Computed values

Experiment gives Au2 Na1 (Fd-3m) at ambient pressure a volume of 20.16 Å³/atom (diffraction). Within PET-MAD-S 1.6 (machine-learned potential), Au2 Na1 in Fd-3m, No. 227 (at 7.5 gigapascals) is found to have a volume of 18.7 Å³/atom. D019 Ti3Sn in P6_3/mmc, No. 194 was studied in DFT (PBEsol), where its volume equals 17.3 Å³/atom. PbSi3Ge4 in Pm was studied in PET-MAD-S 1.6 (machine-learned potential), where its volume equals 23.8 Å³/atom. RuCuAl4 in I422 (+0.5% uniaxial strain along [110]) was studied in SevenNet-l3i5 (machine-learned potential), where its volume equals 15.6 Å³/atom. Within EAM (force field), Co1 Cu1 Ni1 Pt1 in Pmmm, No. 47 is found to have a volume of 11.7 Å³/atom. ordered K0.5Na0.5HTe in Pm, No. 6 was studied in DFT (PBE), where its volume equals 29.0 Å³/atom. Ge3N4 in P31c (+1% biaxial strain in the (0001) plane) was studied in DFT (PBEsol), where its volume equals 12.6 Å³/atom. Within DFT (PBE), zinc-blende SiGe in F-43m is found to have a volume of 22.1 Å³/atom. Al1 Lu1 Mg1 O4 in I4mm, No. 107 was studied in SevenNet-0 (machine-learned potential), where its volume equals 11.1 Å³/atom. Within r2SCAN meta-GGA, CaHgF3 in R3c is found to have a volume of 16.5 Å³/atom. ordered Hf0.25Zr0.5Ti0.25O2 in I-4, No. 82 (biaxially strained by +2% in the (001) plane) was studied in MACE-MPA-0+D3(BJ) (machine-learned potential), where its volume equals 11.5 Å³/atom. Within r2SCAN meta-GGA, Cu3 Pd3 Sb2 in R-3m, No. 166 (at 4 gigapascals) is found to have a volume of 15.1 Å³/atom. In the lab, unstrained MnTiO3 (R-3) shows a volume of 10.89 Å³/atom (diffraction). Within DFT (PBE), MnTiO3 in R3c (-1.5% biaxial strain in the (0001) plane) is found to have a volume of 10.7 Å³/atom. Within DFT-LDA, Ag1 Na1 Nb2 O6 in R3, No. 146 is found to have a volume of 11.6 Å³/atom. CuPb4Se4S4 in R3m was studied in PET-OMAD-S (machine-learned potential), where its volume equals 25.6 Å³/atom. ordered Rb0.4K0.6Cl in C2/m, No. 12 was studied in SevenNet-0+D3(BJ) (machine-learned potential), where its volume equals 28.2 Å³/atom.